First-principles data

Q: What does r2SCAN+U give for NiSeO4·H2O (space group C2/c)?
A: The B0 is 60 GPa.

Task: estimate the DFT-r2SCAN result for LiCaBi (space group Pnma).
Answer: B0 34 GPa

Q: What does r2SCAN+U give for Mn3V2Si3O12 (space group Ia-3d)?
A: The B0 is 162 GPa.

Q: What does DFT-r2SCAN give for CaTi5O11 (space group Pnma)?
A: The B0 is 178 GPa.

Task: estimate the DFT-r2SCAN result for VCrGeC (space group P-3m1).
Answer: B0 171 GPa

Task: estimate the DFT-r2SCAN result for Cu2CdSnTeS3 (space group Cm).
Answer: B0 64 GPa

Q: What does DFT-PBEsol give for L21 Ni2TiGa?
A: The B0 is 187 GPa.

Q: What does r2SCAN+rVV10 give for ScPtSn (space group P-62c)?
A: The B0 is 135 GPa.

Task: estimate the DFT-r2SCAN result for Ca3Bi2O (space group Cmcm).
Answer: B0 44 GPa

Q: What does DFT-r2SCAN give for epsilon-bismuth trioxide (space group Pccn)?
A: The B0 is 28 GPa.
When Bi2O3 (alpha, monoclinic, P21/c) is measured, the bulk modulus is 85.4 GPa (powder, 300 K, high-pressure synchrotron XRD).

Q: What does DFT-r2SCAN give for CsLu2CuSe4 (space group Cmcm)?
A: The B0 is 51 GPa.

Q: What does DFT-r2SCAN give for hexagonal ErInO3?
A: The B0 is 166 GPa.

Q: What does DFT-r2SCAN give for HfCu6Si2 (space group P4/mmm)?
A: The B0 is 160 GPa.

Q: What does DFT-r2SCAN give for KNi2Ge2 (space group I4/mmm)?
A: The B0 is 32 GPa.

Task: estimate the DFT-r2SCAN result for chalcopyrite beryllium silicon nitride.
Answer: B0 238 GPa

Task: estimate the DFT-r2SCAN result for LiY(CO3)2 (space group I-42d).
Answer: B0 123 GPa

Task: estimate the DFT-r2SCAN result for Y5Al3C4 (space group P4/mbm).
Answer: B0 108 GPa

Task: estimate the DFT-r2SCAN result for Y5Cu2Bi (space group I4/mcm).
Answer: B0 61 GPa

Task: estimate the DFT-r2SCAN result for Ta2Nb6W (space group P-1).
Answer: B0 193 GPa

Q: What does r2SCAN+rVV10 give for Hf(CN2)2 (hafnium carbodiimide) (space group Pbcn)?
A: The B0 is 48 GPa.

Q: What does DFT-r2SCAN give for 1T-Li2MnO2?
A: The B0 is 116 GPa.

Task: estimate the DFT-r2SCAN result for Ba2MnTiO6 (space group R-3m).
Answer: B0 143 GPa

Task: estimate the DFT-r2SCAN result for Hf2Zr2Co2In5 (space group Pbam).
Answer: B0 105 GPa

Q: What does DFT-r2SCAN give for AcSn5 (space group P6/mmm)?
A: The B0 is 52 GPa.

Q: What does r2SCAN+U give for Fe2P2O7 (iron(II) pyrophosphate) (space group P2_1/c)?
A: The B0 is 104 GPa.

Q: What does r2SCAN+rVV10 give for CaNiIn2 (space group Cmcm)?
A: The B0 is 67 GPa.

Task: estimate the r2SCAN+rVV10 result for LaB3O6 (lanthanum metaborate) (space group C2/c).
Answer: B0 135 GPa

Task: estimate the DFT-r2SCAN result for HfTi2C (space group Cmmm).
Answer: B0 140 GPa

Q: What does DFT-r2SCAN give for LiZrCu4 (space group F-43m)?
A: The B0 is 121 GPa.

Task: estimate the r2SCAN+rVV10 result for NiAuIn2 (space group Fm-3m).
Answer: B0 119 GPa

Q: What does r2SCAN+rVV10 give for AgSb2F12 (space group P-1)?
A: The B0 is 24 GPa.

Task: estimate the DFT-PBEsol result for Pd3Pt2 (space group I4/mmm).
Answer: B0 240 GPa